MACE-MPA-0 (machine-learned potential) gives Ca2TiRuO6 in No. 123 (remark: without LO-TO splitting) a maximum zone-center phonon frequency (no LO-TO splitting) of 780 cm-1.
PBEsol gives HfZr2GeO8 in No. 82 a D_calc of 7.201 g/cm³, an average distance from each atom to its closest neighbor of 1.939 Å, a lattice constant a of 4.988 Å, a unit cell dimension c of 10.41 Å and an average nearest-neighbor distance at the 4-coordinate Ge site of 1.785 Å.
PBEsol gives ZnAl2SnN4 in No. 6 an effective mass of electrons of 0.17 m_e.
PBEsol gives NiAs2 in No. 15 (uniaxial [001] strain of +1%) an energy difference ΔE with respect to the unstrained lattice of 1.398 meV atom⁻¹ and a uniaxial stress (tension positive) of 2.662 GPa.
revPBE gives GeHf5N8 in Pm (remark: doubtful) an effective mass of electrons of 0.46 m_e.
LDA gives La2Ag2Ti3O10 in No. 139 (7.5 GPa) a relative volume change of -4.271 %.
PBE gives Ga3B2P3Sb2 in No. 160 a mean atomic volume of 20.0 Å^3/atom.
HSE06@PBE gives ordered ZnS0.5Te0.5 in No. 160 ((0001)-plane biaxial strain: +1.6%, cell clamped out of plane) a calculated E_g of 1.12 eV. Experimentally, unstrained ZnS0.5Te0.5 (alloy) has a band gap of 2.36 eV.
AM05 predicts that ZrMoN2 in P4/mmm has a near-Fermi-level density of states (DOS, window half-width ≈ 0.2 eV) of 0.615 states/eV per atom and an average Fermi velocity of 5.113 10⁵ m/s.
PBE+D3 predicts that NaSn2 in No. 139 has a mean atomic volume of 27.1 Å^3/atom. In experiments on NaSn2 (C2/m), the volume is 28.91 Å³/atom (150 K, diffraction).
EAM (force field) gives MoCo8Ni in No. 156 a Hill shear modulus of 34.54 GPa, a VRH Young's modulus of 97.10 GPa, an elastic stiffness c11 of 212.7 GPa, an elastic stiffness c12 of 180.6 GPa, an elastic stiffness c13 of 110.5 GPa and an elastic stiffness c33 of 312.6 GPa.
PBE predicts that ordered Hf0.75Zr0.25O2 in No. 115 has an effective mass of electrons of 0.98 m_e.